Calculated properties

Formula, Symmetry, System, Functional, Remark, Result, experiment
Be₄Se₃O, P4̄3m, -1% strain applied along the [110] axis, N12, without LO-TO splitting, highest Γ-point phonon frequency 675 cm^-1, -
CdSn₂Te₂Se, C2, -, r2SCAN+SOC, doubtful: it includes the strain energy of another functional's geometry, heat of formation -0.34 eV per atom, -
AlGaO₂Cl₂, Pmm2, -, HSE06+D3, -, cell volume per atom 15.7 Å3/atom, -
2H-TaS₂, -, -, rev-vdW-DF2, -, cell volume per atom 18.9 Å3/atom, volume 19.18 Å³/atom (diffraction)